Simulation summary

1. CuZr2 in I4/mmm: RPBE volume 20.0 Å³ per atom [expt.: volume 19.33 Å³/atom (diffraction)]
2. In2GaP3 in Cm, (001) biaxial strain, ε = -1.5%: GLLB-SC mean electron mass 0.12 electron masses
3. NbTaMo2 in Fm-3m, (001) biaxial strain, ε = -2%: SevenNet-0 (machine-learned potential) energy relative to the unstrained cell 8.927 meV/atom, mean in-plane stress, positive in tension -4.119 GPa
4. MoWS2Se2 in P-6m2, (0001) biaxial strain, ε = -0.75%: PBE0@PBE calculated band gap 1.93 eV [expt.: MoWS2Se2 (alloy, P63/mmc): optical gap 1.74 eV (nanostructure, UV-Vis absorbance)]
5. CdZnSSe in P3m1: HSE06@PBE calculated smallest direct gap 1.671 eV [expt.: Cd0.5Zn0.5S0.5Se0.5 (wurtzite, P63mc): band gap 2.43 eV (film, 300 K, optical transmission)]
6. Pb3CdSeTe3 in Pmmm: DFT-PBEsol bulk modulus 49 GPa
7. TaTi2C2Si in P-6m2: SevenNet-0 (machine-learned potential) elastic constant C44 105.6 GPa, Poisson's ratio (Hill average) 0.307, longitudinal speed of sound in a polycrystal 6.676 km/s, transverse speed of sound in a polycrystal 3.520 km/s, elastic Debye temperature 506.1 K
8. Nb2RuPt in P4/mmm: MACE-MPA-0 (machine-learned potential) lowest optical phonon at the zone centre (negative if imaginary) 70.38 cm⁻¹
9. Si4GeSn3 in P2: revPBE density of states within about 0.2 eV of the Fermi level 0.021 states/eV per atom
10. Nb2CN in C2/m, +1.5% [100] uniaxial strain: DFT-PBE density of states within about 0.4 eV of the Fermi level 0.371 states/eV per atom, energy relative to the unstrained cell 3.526 meV/atom, uniaxial stress, positive in tension 6.744 GPa
11. WS2 in P63/mmc, +2.4% biaxial strain in the (0001) plane: optB86b-vdW energy relative to the unstrained cell 17.80 meV/atom, mean in-plane stress, positive in tension 6.495 GPa
12. MnCrNiO4 in Cmcm: DFT-r2SCAN net moment 1.28 μB per atom
13. GeSb2Se2Te2, 2D sheet: rev-vdW-DF2 mean electron mass 0.16 electron masses
14. Ta6GeSi in Pm-3: DFT-PBEsol lowest optical phonon at the zone centre (negative if imaginary) 30.10 cm⁻¹
15. CaMnTe2 in C2/m, -2.25% [010] uniaxial strain: HSE03 calculated band gap 1.67 eV
16. Te3MoO12 in R-3, (0001) biaxial strain, ε∥ = +1%, ε⊥ = 0: DFT-PBE calculated smallest direct gap 1.629 eV